Computed values

cubic CsNaSiF6 in #216 | r2SCAN+rVV10 | theoretical density: 3.46 g/cc | energy relative to the most stable decomposition products: 73 meV/atom | cohesive energy of the solid: 4.69 eV atom⁻¹
Hf2CoGa8 in P4/mmm | DFT (r2SCAN) | rigidity modulus: 47 GPa | E-modulus: 125 GPa
tetragonal CsFe2As2 in #139 | r2SCAN+rVV10 | net magnetization: 0.00 μB per atom
cubic Li2CuSb in #216 | r2SCAN+rVV10 | average volume per atom: 15.4 Å^3/atom
tetragonal Rb2MnOF4 in #123 | r2SCAN+U | net magnetization: 0.00 μB per atom
rhombohedral Li2RhCdIn in #160 | r2SCAN+rVV10 | net magnetization: 0.00 μB per atom
cubic Na2CdTe in #225 | r2SCAN+rVV10 | average volume per atom: 27.2 Å^3/atom
TlBaLaCuO5 in P21 | DFT (r2SCAN) | computed band gap E_g: 0.66 eV
Co4Be3P in I4/mmm | DFT (r2SCAN) | average volume per atom: 8.7 Å^3/atom
orthorhombic RuRhGaGe2 in #54 | DFT (r2SCAN) | theoretical density: 9.12 g/cc | energy relative to the most stable decomposition products: 13 meV/atom | cohesive energy of the solid: 4.91 eV atom⁻¹
Na2MgF4 in I4/mmm | r2SCAN0 | formation energy per atom: -3.37 eV atom⁻¹
Mo2Re2C3 in P63/mmc | DFT (PBE) | rigidity modulus: 247 GPa | E-modulus: 606 GPa
cubic LiCaNi4 in #216, double counting: fixed, kelvin: 600 | PBEsol+DMFT at 600 K with a fixed double counting, paramagnetic | paramagnetic DMFT band gap: 0.0 eV | DMFT mass enhancement: 1.6 | DMFT-calculated electronic heat capacity coefficient per f.u.: 13.9 mJ/(mol K²) | maximum persistent local magnetic moment along one axis in the paramagnetic state (DMFT): 0.1 μ_B | largest instantaneous local magnetic moment along one axis from DMFT: 0.97 μ_B
orthorhombic Ac2Cu2O5 in #63 | DFT (r2SCAN) | net magnetization: 0.00 μB per atom
cubic spinel ZnGa2O4 | hybrid DFT (HSE06) | formation energy per atom: -1.89 eV atom⁻¹
rhombohedral Y2Ni9Al8 in #166, spin-restricted | DFT (r2SCAN) | theoretical density: 5.88 g/cc | cohesive energy of the solid: 4.78 eV atom⁻¹ | electronic DOS g(E_F): 0.54 per eV per atom
Mn3F8 in C2/m | r2SCAN+U | theoretical density: 3.56 g/cc | energy relative to the most stable decomposition products: 14 meV/atom
orthorhombic AgInSnS4 in #74 | r2SCAN+rVV10 | net magnetization: 0.00 μB per atom
orthorhombic SrCrO2 in #63 | r2SCAN+U | theoretical density: 4.85 g/cc | energy relative to the most stable decomposition products: 71 meV/atom
cubic K2NaGdF6 in #225 | DFT (r2SCAN) | theoretical density: 3.62 g/cc | energy relative to the most stable decomposition products: 71 meV/atom | cohesive energy of the solid: 4.70 eV atom⁻¹
MnAu4 in I4/m | DFT (r2SCAN) | net magnetization: 0.87 μB per atom [observed: saturation moment per atom = 0.83 μB (Ni4Mo type, 0 K, ordered state)]
triclinic CsAlSn2Te6 in #1 | HSEsol | formation energy per atom: -0.50 eV atom⁻¹
tetragonal Sr2CoFeO6 in #139 | r2SCAN+U | net magnetization: 0.70 μB per atom [observed: SrFe0.5Co0.5O3 (alloy, Pm-3m): saturation moment per atom = 0.604 μB]
trigonal NaLiPb2F6 in #143 | r2SCAN+rVV10 | net magnetization: 0.00 μB per atom